compound; space group; method; mean atomic volume [Å³ per atom]; experiment
CaTi2In2Ga2; Imm2; SCAN+rVV10; 19.6; -
Sb2Se2Te; Cm; r2SCAN+D3(BJ); 28.8; Sb2Se2Te (R3m): volume 28.79 Å³/atom (diffraction)
Cd2V2O7; C2/m; r2SCAN; 14.1; Cd2V2O7 (P-1): volume 12.79 Å³/atom (296 K, diffraction)
Ta2WS6; C2/m; rev-vdW-DF2; 18.8; -
CoSe2; Fd-3m; PBEsol; 18.2; CoSe2 (Pa-3): volume 16.76 Å³/atom (diffraction)
Cd4SnGe3As8; I-4m2; PET-OMAD-S (machine-learned potential); 25.9; -
Li3PSe4; Pmn21; r2SCAN; 23.2; -
CoCu2In3; C2/m; PBEsol; 15.6; -